Calculated properties

formula & space group & case & observed & method & remark & ω_max(Γ) [1/cm] \\
\hline
Hg3Cd2Se5 & R3m & - & - & SevenNet-0 (machine-learned potential) & without LO-TO splitting & 171 \\
In2Ga3N4Sb & Cm & - & - & r2SCAN meta-GGA & without LO-TO splitting & 619 \\
Ba2AgSb & R3m & - & - & GGA-PBEsol & without LO-TO splitting & 111 \\
AlGa2P2Sb & Cm & - & - & DFT-LDA & without LO-TO splitting & 433 \\
ZnCd3S3Te & P3m1 & (0001) biaxial strain, ε = -3% & - & Stillinger-Weber (force field) & without LO-TO splitting & 443 \\
NbTaAs4 & Cm & - & - & GGA-PBEsol & without LO-TO splitting & 289 \\
NiLaO3 & Imma & strained +2.25% in shear between [010] and [001] & - & PET-MAD-S 1.6 (machine-learned potential) & without LO-TO splitting & 597 \\
NiZrO3 & R-3 & +0.5% biaxial strain in the (10-10) plane & - & r2SCAN meta-GGA & without LO-TO splitting & 658 \\
AlNi6Zr & P4/mmm & (110) biaxial strain, ε = -1.5% & - & r2SCAN meta-GGA & without LO-TO splitting & 353 \\
CaMg2CdO4 & Cmmm & +1.5% biaxial strain in the (001) plane & - & r2SCAN meta-GGA & without LO-TO splitting & 571 \\
alpha-NO2 & - & - & highest zone-centre phonon 1724 cm⁻¹ (Raman) & HSE06+D3(BJ) & without LO-TO splitting & 1867 \\
IrTi4 & I4/m & - & - & HSE06 hybrid DFT & without LO-TO splitting & 289 \\
Ag2Pt3Ba & P6/mmm & - & - & GGA-PBEsol & without LO-TO splitting & 214 \\
AgSbS & C2/m & at 6 GPa & - & PET-MAD-S 1.6+D3(BJ) (machine-learned potential) & without LO-TO splitting & 296 \\
CuAuRb2Se2 & C2/m & - & - & r2SCAN meta-GGA & without LO-TO splitting & 309 \\
Si5C & P3m1 & at 4 GPa & - & GFN1-xTB (tight binding) & without LO-TO splitting & 660 \\